Compound, Symmetry, Case, Method, Result, measured
Y4NiGa3, Imm2, on the lattice of Y4PtGa3, r²SCAN, DOS near EF (about ±0.2 eV) 0.723 states/eV per atom, -
SrIrNi, Imma, -, PBEsol+SOC, DOS near EF (about ±0.2 eV) 0.757 states/eV per atom, -
Ba2RuCdN, P4/mmm, -, GGA-PBEsol, E_form -0.34 eV atom⁻¹, -
ordered In0.5Al0.5P, P-4m2, +1% uniaxial strain along [001], GGA-PBEsol, calculated Eg^dir 1.633 eV, "In0.5Al0.5P (alloy, F-43m): smallest direct gap = 2.69 eV (film, 5 K)"
Ca2CdZnSe4, Pmm2, -, r²SCAN, energy at which optical absorption first reaches 10 per micrometre 3.302 eV; R at 589 nm 18.83 %; refractive index at a wavelength of 589 nm 2.533; extinction coefficient k at 589 nm 0.010; refractive index at a wavelength of 193 nm 1.718; extinction coefficient k at 193 nm 1.334, -
ordered Sn0.5Ge0.5O2, Cmmm, -, vdW-DF-C09, effective mass of electrons 0.18 m_e, -
half-Heusler TiNiGe, F-43m, +2.4% uniaxial strain along [111], r²SCAN, average volume per atom 15.0 Å3/atom, -
Cr3Mo3Ge2, R32, -, MACE-MPA-0 (machine-learned potential), E_form -0.09 eV atom⁻¹, -